At the r²SCAN+rVV10 level, CaBr2 (calcium dibromide) (R-3m) shows a computed band-gap energy of 4.91 eV. In experiments on NaCl (Fm-3m), the volume is 22.19 Å³/atom (diffraction). At the PBE level, NaCl (common salt) (P42/mnm) shows a volume of 31.9 Å³ per atom. According to r²SCAN, Ti4FeSi3 (I4/mcm) (no spin) has an E_form of -0.68 eV/atom. According to HSE06, CoPtF6 (R-3) has a computed band-gap energy of 3.69 eV. According to G₀W₀@r²SCAN, before the exciton, Cs2KBP2 (R-3m) has a computed fundamental gap from G0W0 without electron–hole interaction of 3.04 eV. According to r²SCAN, ZrCu5 (F-43m) has a shear modulus μ of 66 GPa and a Young's modulus E of 173 GPa. At the r²SCAN+U+rVV10 level, LiAg8Ti4Cl24 (C2/m) shows a crystal density of 3.69 g/cm^3 and a formation energy ΔE_cp relative to the most competing phases of 28 meV/atom. At the HSE06 level, LiZrPS (R3m) shows a HSE06 bulk modulus of 58 GPa, a G_HSE06 of 32 GPa and a modulus of elasticity (HSE06) of 82 GPa.